DFT-r2SCAN gives Al₃Nb₂Pt (No. 166) an atomic volume of 16 A^3/atom.
BLYP predicts that Al₅Fe₆Mn (010) (No. 65) (18.0 Å film) has an E_vac − E_F of 4.0 eV.
DFT-HSE06 gives CoCuSn₄ (101) (No. 123) (14.4 Å film) a density of states within about 0.2 eV of the Fermi energy of 0.331 states/eV per atom.
Experiment gives CdO4Zn3 (alloy, P63mc) a band gap of 2.46 eV (film, near-band-edge luminescence). DFT-HSE06 predicts that a neutral V_{Zn} center (site 1 of 6) in CdO₄Zn₃ (No. 6) (32-atom cell) has a computed maximum gap around the Fermi energy of 0.925 eV, a computed occupied-unoccupied gap of 0.420 eV, a total spin magnetic moment of the cell of 2 μ_B and a maximum local spin moment of 0.551 μ_B.
In the lab, bulk NTa2 (hexagonal, P63/mmc) shows a band gap of 0 eV (metallic, no gap). DFT-HSE06 gives NTa₂ (112̄0) (No. 162) (5.3 Å film) a computed band gap E_g of 0.0 eV.
r²SCAN+D3(BJ)-ATM predicts that Ac₂Br₂Si (No. 164) has a conduction-band effective mass of 0.37 m₀.
vdW-DF-C09 gives a nanosheet of Hf₂S₂Se₄Zr (No. 12) (2 layers) a computed band gap E_g of 0.6 eV.
DFT-r2SCAN predicts that Ir₃Rh (100) (No. 139) (5.7 Å film) (remark: doubtful) has a density of states within about 0.2 eV of the Fermi energy of 1.291 states/eV per atom.
N12-SX predicts that a neutral V_{O} center (site 2 of 3) in BaCaHf₂O₆ (No. 44) (30-atom cell) has a computed maximum gap around the Fermi energy of 3.396 eV and a computed occupied-unoccupied gap of 1.767 eV.
DFT-r2SCAN predicts that CsNbTe₄Tl₂ (100) (No. 121) (12.3 Å film) has a computed minimum direct band gap of 1.345 eV.
SevenNet-l3i5 (machine-learned potential) gives CuIrS₃ (No. 12) an atomic volume of 17 A^3/atom.
optPBE-vdW gives a Mg_{Cu} center in T′-CuLa₂O₄ (No. 139) (1 in 5) (remark: doubtful: it includes the strain energy of another functional's geometry) a ΔE_sub of -3.4 eV.
DFT-HSE06 gives CuZn₆Zr₂ (0001) (No. 164) (11.0 Å film) an E_vac − E_F of 4.4 eV.
DFT-PBEsol predicts that a neutral V_{Cd} center in CaCdHP (No. 186) (32-atom cell, from the pure elements) (remark: doubtful) has an E_f of 3.0 eV.
MS0 predicts that C₅Ta₄W (No. 139) (remark: doubtful: it includes the strain energy of another functional's geometry) has a formation energy from the elements of -0.3 eV atom⁻¹.
DFT-HSE06 gives a Zr_{Sc} center in AgPt₂Sc (No. 139) (1 in 8) a density of states within about 0.4 eV of the Fermi energy of 0.274 states/eV per atom.